Crystal; Space group; System; Functional; Result; lab value
BiSbTe₂Se₂; Cm; 1:1 superlattice; PET-MAD-S 1.6 (machine-learned potential); average volume per atom 34.2 Å3/atom; -
V6PdPt; Pm-3; 1 + 1 superlattice; hybrid DFT (HSE06); average volume per atom 13.5 Å3/atom; -
Nb₃TaTiMo₂; R3̄m; 2:2 superlattice; hybrid DFT (HSE06); heat of formation -0.08 eV/atom; -
Ga₄P₂SbAs; Pm; 2:2 superlattice; DFT (r2SCAN); "ρ 4.887 g/cm³; average nearest-neighbor distance 2.414 Å; cell parameter a 6.926 Å; cell length b 3.999 Å; lattice parameter c 13.19 Å; ∠(a, c) of the conventional cell 90.20 degrees"; -
orthorhombic platinum monosilicide; -; -; MACE-MPA-0 (machine-learned potential); average volume per atom 15.2 Å3/atom; volume 14.95 Å³/atom (diffraction)
LiYbAg₂Sb₂; P3̄m1; -; PET-OMat-S (machine-learned potential); "second-order elastic constant C44 16.34 GPa; maximum phonon frequency at Γ (simulation cell) 272.6 1/cm; Poisson's ratio ν_H in the Hill approximation 0.365; speed of sound (longitudinal, polycrystalline) 3.285 km/s; S-wave velocity of the polycrystalline material 1.515 km/s; Debye temperature from elastic constants 181.3 K"; -
Cs₃Rb₃TeSe₅; P31m; 1:1 superlattice; N12-SX; median ħω of optical transitions 6.832 eV; -
Pt2Ag5Au5; Pmma; 2 + 2 superlattice; DFT (PBEsol); average DOS within approximately ±0.4 eV of the Fermi level 0.381 states/eV per atom; -
chalcopyrite magnesium silicon arsenide; I4̄2d; -; hybrid DFT (HSE06); "ρ 3.600 g/cm³; average nearest-neighbor distance 2.421 Å; cell parameter a 5.909 Å; lattice parameter c 10.69 Å; average bond length from As to its 4 closest atoms 2.486 Å"; a = 5.908, c = 10.6 Å
Hf2SiGeO8; P2/c; 2 + 2 superlattice; MACE-MPA-0 (machine-learned potential); average volume per atom 11.4 Å3/atom; -
Nb₂Cd₃Ir₃; R3̄m; 1:1 superlattice; optPBE-vdW; average volume per atom 17.2 Å3/atom; -
Cs₂Al₂BiAsH₂; P3m1; 1:1 superlattice; HISS; direction-averaged hole mass m_h (harmonic mean) 0.198 m_e; -
Zr₈Co₂IrPt; P42₁2; 2:2 superlattice; DFT (PBEsol); average volume per atom 18.7 Å3/atom; -
Sc₃BiSbTe; P2/c; 2:2 superlattice; HSE12; average DOS within approximately ±0.4 eV of the Fermi level 0.299 states/eV per atom; -
HfZrRh₂Pd₂Ag₂; Pmmm; 2:2 superlattice; hybrid DFT (HSE06); calculated E_g 0.00 eV; -
TaTiSi4; F222; 1 + 1 superlattice; DFT (r2SCAN); average bond length from Ta to its 10 closest atoms 2.693 Å; -